First-principles data

compound & space group & system & method & remark & cell volume per atom [A^3/atom] & expt. \\
\hline
V5HfCN5 & P3m1 & - & MACE-MPA-0 (machine-learned potential) & - & 9.6 & - \\
Ga2Ge2Se2S3 & P3m1 & - & DFT-LDA & - & 19.3 & - \\
CsCl-type AlIr & - & pressurized to 6 GPa & r2SCAN meta-GGA & - & 13.1 & - \\
Hf2SrPbO6 & Amm2 & - & DFT (PBE) & - & 14.5 & - \\
Cd8NaCsAs6 & Pmmm & - & MACE-MPA-0 (machine-learned potential) & - & 27.8 & - \\
MoW2Si6 & C222 & under uniaxial strain of +2.4% in the [100] direction & DFT (PBE) & - & 13.8 & - \\
Mn2YDyO6 & P3 & - & PBE+U & - & 12.9 & - \\
Co2CdO3 & C2/m & - & PET-OMat-S (machine-learned potential) & doubtful & 11.1 & - \\
Cu5Pt & C2/m & under uniaxial strain of -0.5% in the [001] direction & MEAM (force field) & - & 12.4 & - \\
Al3BN4 & Pm & at 4 GPa & DFT (PBE) & - & 9.3 & - \\
WGeSi & Cm & under uniaxial strain of +1.2% in the [100] direction & DFT (PBEsol) & - & 14.3 & - \\
MoCSi & I4mm & under biaxial strain of +2% in the (001) plane & r2SCAN meta-GGA & - & 13.0 & - \\
delta-GaSe & P63mc & +1.5% biaxial strain in the (0001) plane & PBE+D3(BJ) & - & 25.1 & unstrained GaSe (P63mc): volume 24.41 Å³/atom (diffraction) \\
tetragonal ZrO2 & - & under uniaxial strain of +3% in the [110] direction & rigid-ion Morse (force field) & doubtful & 11.2 & unstrained ZrO2 (P42/nmc): volume 11.16 Å³/atom (diffraction) \\
W3MoS8 & Imm2 & - & optB88-vdW & - & 18.3 & - \\
SnGe2Si3N8 & Pm & under uniaxial strain of -2% in the [010] direction & DFT (PBE) & - & 12.0 & - \\
InY2AlN4 & P3m1 & -1% biaxial strain in the (0001) plane & DFT (PBEsol) & - & 15.3 & - \\
MoW & Cmmm & - & DFT (PBEsol) & - & 15.6 & - \\
YSc4N5 & R-3m & -0.8% biaxial strain in the (10-10) plane & DFT (PBEsol) & - & 11.6 & - \\
GeSiN2O & Cc & - & DFT (PBE) & - & 13.2 & - \\
Hf3S4Se2 & P-3m1 & - & PBE+D3(BJ) & - & 22.4 & - \\
CoMnTaSc & P4mm & - & PET-OMat-S (machine-learned potential) & - & 14.8 & - \\
AuPr2O4 & I4/mmm & - & DFT (PBEsol) & - & 14.1 & - \\
SnHfO4 & Pmn2_1 & pressurized to 20 GPa & r2SCAN meta-GGA & - & 11.3 & - \\